{"compound": "MgYNS", "space_group": "P4/mmm", "method": "r2SCAN", "directional harmonic mean hole mass ⟨1/m_h*⟩⁻¹ [m₀]": 0.382}
{"compound": "Pb4SSe2Te", "space_group": "C2/m", "method": "HISS", "computed E_g (direct) [eV]": 1.020}
{"compound": "Ti2SnN", "space_group": "R-3m", "method": "PET-OMAD-S (machine-learned potential)", "elastic constant C44 [GPa]": 26.51, "VRH Poisson's ratio": 0.370, "longitudinal sound velocity v_l (polycrystalline) [km/s]": 5.339, "speed of sound (shear waves, polycrystal) [km/s]": 2.427, "Debye characteristic temperature from elastic data [K]": 336.9}
{"compound": "Ta3C2P", "space_group": "P63/mmc", "method": "HSE12s", "D(E) averaged from about 0.4 eV below to about 0.4 eV above E_F [states/eV per atom]": 0.273}
{"compound": "half-Heusler TiCoSb", "space_group": "F-43m", "system": "+2.4% biaxial strain in the (001) plane, other dimensions held", "method": "PBE0", "computed energy gap [eV]": 2.03}
{"compound": "Mn4Pd3Fe", "space_group": "P4/mmm", "method": "HSE06", "computed energy gap [eV]": 0.00}
{"compound": "Mg2CoAg", "space_group": "P4/mmm", "system": "cell parameters taken from Mg2PtAg", "method": "LDA", "remark": "doubtful", "⟨v_F⟩ [10⁵ m/s]": 3.487}
{"compound": "zircon-type lutetium vanadate", "method": "PBEsol", "heat of formation [eV per atom]": -3.04}
{"compound": "MgTiIrGa", "space_group": "F-43m", "method": "PBEsol", "elastic constant C44 [GPa]": 116.5, "VRH Poisson's ratio": 0.332}
{"compound": "Cu2Ni2AgAuIn4", "space_group": "Cm", "method": "HSE06", "computed energy gap [eV]": 0.00}
{"compound": "ordered Mg0.5Zn0.5Se", "space_group": "R-3m", "system": "-3.6% (10-10) biaxial strain", "method": "HSE06", "computed E_g (direct) [eV]": 1.558}
{"compound": "VB2F8", "space_group": "C2/m", "method": "r²SCAN+D3(BJ)", "lattice parameter a [Å]": 9.455, "cell length b [Å]": 5.873, "unit-cell parameter c [Å]": 4.796, "mass density [g cm⁻³]": 2.861, "average nearest-neighbor distance ⟨d_NN⟩ [Å]": 1.455, "cell angle beta (conventional cell) [degrees]": 101.8}
{"compound": "MnGe4", "space_group": "Im-3m", "method": "PBEsol", "D(E) averaged from about 0.4 eV below to about 0.4 eV above E_F [states/eV per atom]": 0.609, "DOS spin polarization near E_F [%]": 5.16, "highest Γ-point phonon frequency of the simulation cell [1/cm]": 312.8, "maximum spin magnetic moment on a single atom [Bohr magnetons]": 2.369, "G_VRH [GPa]": 36.14, "VRH Young's modulus [GPa]": 92.60}
{"compound": "discandium carbide", "space_group": "P-3m1", "system": "+0.5% (0001) biaxial strain", "method": "PBEsol", "D(E) averaged from about 0.2 eV below to about 0.2 eV above E_F [states/eV per atom]": 0.930, "⟨v_F⟩ [10⁵ m/s]": 2.104, "strain energy per atom [meV atom⁻¹]": 0.705, "mean in-plane normal stress in the tension-positive convention [GPa]": 1.210}
{"compound": "RbZnP", "space_group": "P-6m2", "method": "PET-OMat-S (machine-learned potential)", "softest optical mode frequency at q = 0 (negative if unstable) [1/cm]": 70.26, "direction-averaged lattice contribution to the thermal conductivity at 300 K [W m⁻¹ K⁻¹]": 3.807, "κ_ph(300 K) perpendicular to the c axis [W m⁻¹ K⁻¹]": 4.877, "lattice thermal conductivity in the c direction at 300 K [W m⁻¹ K⁻¹]": 1.668, "κ_l,avg (300 K, no isotope scattering) [W m⁻¹ K⁻¹]": 3.956}
{"compound": "hafnium(IV) silicate", "space_group": "I41/amd", "method": "PET-OMAD-S (machine-learned potential)", "direction-averaged lattice contribution to the thermal conductivity at 300 K [W m⁻¹ K⁻¹]": 19.58, "κ_ph(300 K) perpendicular to the c axis [W m⁻¹ K⁻¹]": 18.12, "lattice thermal conductivity in the c direction at 300 K [W m⁻¹ K⁻¹]": 22.50, "κ_l,avg (300 K, no isotope scattering) [W m⁻¹ K⁻¹]": 19.72, "experiment": "thermal conductivity 11 W/(m K) (polycrystal, 295 K)"}